{"formula": "CsCu4As3", "sg": "P4/mmm", "xc": "PET-OMat-S (machine-learned potential)", "volume [Å³ per atom]": 21.1}
{"formula": "C2 Cr1 Ta2", "sg": "#166", "xc": "PBEsol", "density of states at the Fermi level [states/eV per atom]": 0.579, "spin polarisation near the Fermi level [%]": 62.02, "largest spin moment on one atom [μB]": 1.267}
{"formula": "Nb1 O5 Ta1", "sg": "#31", "xc": "PBEsol", "lattice constant a [Å]": 3.834, "lattice constant b [Å]": 3.901, "lattice constant c [Å]": 12.96, "density [g/cm³]": 6.066, "mean distance to the nearest neighbour [Å]": 1.885, "shortest distance from O to its first shell of neighbours [Å]": 1.802}
{"formula": "ordered PdSe0.5Te0.5", "sg": "#187", "case": "-2% biaxial strain in the (0001) plane", "xc": "PBE", "density of states within about 0.2 eV of the Fermi level [states/eV per atom]": 0.539, "energy relative to the unstrained cell [meV/atom]": 6.955, "mean in-plane stress, positive in tension [GPa]": -2.694}
{"formula": "gamma-phosphorus(V) nitride", "sg": "#44", "xc": "LDA", "formation energy [eV per atom]": -0.66, "observed": "P3N5 (phase not stated): formation enthalpy = -71.4 kcal/mol (298 K)"}
{"formula": "Ca5 Cd1 O6", "sg": "#8", "case": "+0.75% uniaxial strain along [100]", "xc": "PBEsol", "remark": "doubtful", "hole mass (harmonic mean over directions) [m_e]": 2.084}
{"formula": "Co1 Pd1", "sg": "#156", "xc": "AM05", "calculated band gap [eV]": 0.00, "observed": "Pd0.5Co0.5 (alloy): band gap = 0 eV (metallic, no gap)"}
{"formula": "B4 Ta1 Y1", "sg": "#47", "xc": "PET-OMAD-S (machine-learned potential)", "remark": "without LO-TO splitting", "highest zone-center phonon [cm⁻¹]": 841}
{"formula": "Bi2 Se1 Te2", "sg": "#166", "case": "-1.5% biaxial strain in the (0001) plane", "xc": "GFN1-xTB (tight binding)", "remark": "without LO-TO splitting", "highest zone-center phonon [cm⁻¹]": 183, "observed": "unstrained Bi2 Se1 Te2 (R-3m): highest zone-centre phonon = 154.7 cm⁻¹ (4 K, Raman scattering)"}
{"formula": "ZrMoO5", "sg": "Pm", "xc": "HSE06@PBE", "calculated smallest direct gap [eV]": 2.883}
{"formula": "Mg14 Sn1 Zn1", "sg": "#38", "xc": "revTPSS", "density of states within about 0.4 eV of the Fermi level [states/eV per atom]": 0.392}
{"formula": "Ba2 Bi1 O6 Ta1", "sg": "#123", "case": "at 7.5 GPa", "xc": "r²SCAN", "remark": "doubtful", "density of states within about 0.2 eV of the Fermi level [states/eV per atom]": 0.101}
{"formula": "iron monosulfide (FeS)", "sg": "#194", "xc": "CHGNet 0.3.0 (machine-learned potential)", "remark": "without LO-TO splitting", "highest zone-center phonon [cm⁻¹]": 275}
{"formula": "L11 PtAg", "sg": "R-3m", "xc": "PBEsol", "density of states within about 0.2 eV of the Fermi level [states/eV per atom]": 0.395, "mean Fermi velocity [10⁵ m/s]": 8.450}
{"formula": "germanium(II) sulfide (GeS)", "case": "2D form", "xc": "HSEsol", "calculated smallest direct gap [eV]": 1.075}
{"formula": "Cd1 Mg1 O6 Zn4", "sg": "#10", "xc": "r²SCAN", "formation energy [eV per atom]": -1.71}